First-principles data

compound  space group  case  measured  method  remark  result
Ti2LiSb3  P-4m2  on the lattice of Ti2ZnSb3  -  PBEsol+SOC  -  computed band gap 0.00 eV
As1 Bi2 Ga3  P3m1  -  -  PBEsol  -  volume 28.6 Å³ per atom
LiAsN2  I-42d  -  -  r2SCAN  -  static dielectric constant 8.9
Al1 Au2  Fm3̄m  -  -  HSE06  -  density of states within about 0.2 eV of the Fermi level 0.294 states/eV per atom; mean Fermi velocity 15.00 10⁵ m/s
Au1 Br3  P1̄  -  Au1 Br3 (P21/c): volume 30.66 Å³/atom (diffraction)  HSE06+D3  -  volume 33.1 Å³ per atom
Ag3 As1 Se4  P4̄3m  -  -  SCAN+rVV10  -  density of states within about 0.2 eV of the Fermi level 0.426 states/eV per atom
WRuCoNi  Pmmm  +1% biaxial strain in the (001) plane  -  PBEsol  -  lowest optical phonon at the zone centre (negative if imaginary) 117.8 cm⁻¹
Cd1 O6 Te1 Ti1  P312  in the MgTiTeO₆ lattice  -  HSE06  -  computed smallest direct gap 4.282 eV
InTe  Fm-3m  -  -  WC  -  density of states within about 0.2 eV of the Fermi level 0.487 states/eV per atom; mean Fermi velocity 9.631 10⁵ m/s
Ag1 Al1 Ni2 O4  I4̄2m  -  -  PET-OMat-S (machine-learned potential)  -  volume 12.3 Å³ per atom
Al1 As2 Ga5 Sb4  P3m1  -  -  MACE-MPA-0 (machine-learned potential)  -  elastic constant C44 9.95 GPa; Poisson's ratio (Hill average) 0.333; Vickers hardness (empirical estimate) 2.403 GPa; longitudinal speed of sound in a polycrystal 3.580 km/s; transverse speed of sound in a polycrystal 1.791 km/s; elastic Debye temperature 196.4 K
As1 Ca1 H1  P2₁/m  in the SrAsH lattice  -  HSE06  -  mean distance to the nearest neighbour 1.951 Å; mean distance from the Ca site to its 3 nearest neighbours 2.769 Å
L10 AuCu  -  -2.4% strain along the [001] axis, no transverse cell relaxation  -  PBEsol  without LO-TO splitting  highest zone-center phonon 217 cm⁻¹
O6 Os2 Sr1  P3̄1m  (0001) plane strained biaxially by +1.5%  -  LDA  -  volume 13.4 Å³ per atom
CsKPdO2  C2/m  on the lattice of KRbPdO2  -  MACE-MPA-0 (machine-learned potential)  without LO-TO splitting  highest zone-center phonon 443 cm⁻¹
La1 O4 V1  P4/nbm  at 3 GPa  -  PBEsol  -  lowest optical phonon at the zone centre (negative if imaginary) 91.36 cm⁻¹; mean electronic relative permittivity 5.184; long-wavelength refractive index (mean over directions) 2.277; birefringence (extraordinary less ordinary index) 0.103
C4 Pt1 Si4 Sn1  P3m1  -  -  PET-OMat-S (machine-learned potential)  without LO-TO splitting  highest zone-center phonon 873 cm⁻¹
B2 Ga1 Lu1 O6  R3̄  -  -  PET-OMAD-S (machine-learned potential)  -  bulk modulus 148 GPa
Ba4Ga3Si5  P3m1  -  -  PET-OMat-S (machine-learned potential)  -  shear modulus (Hill average) 34.13 GPa; Young's modulus (Hill average) 81.76 GPa; highest zone-centre vibration of the computed cell 368.4 cm⁻¹; energy of mixing from BaSi2 and BaGa2 in the P-3m1 structure -35.24 meV/atom; Poisson's ratio (Hill average) 0.198; longitudinal speed of sound in a polycrystal 4.412 km/s
V3Au2  I4/mmm  -  -  PET-OMat-S (machine-learned potential)  -  formation energy -0.08 eV per atom
hexagonal diamond Si  P6₃/mmc  -  -  LDA  -  lowest optical phonon at the zone centre (negative if imaginary) 94.25 cm⁻¹
Cs1 I3 Zn1  Cmc2₁  -  -  r2SCAN+D3(BJ)-ATM  -  mean electronic relative permittivity 3.378; long-wavelength refractive index (mean over directions) 1.838
B2 Ni1 Y1  Amm2  at 4 GPa  -  HSE06  -  computed band gap 0.00 eV
Al1 La1 Mg1 Pd2  I4̄m2  -  -  TM  -  density of states within about 0.2 eV of the Fermi level 0.570 states/eV per atom